Benchmark for C24H16 (P21)

Volume
- calculated, rVV10: 9.088 Å³/atom
- experiment: 9.31 Å³/atom (293 K, diffraction)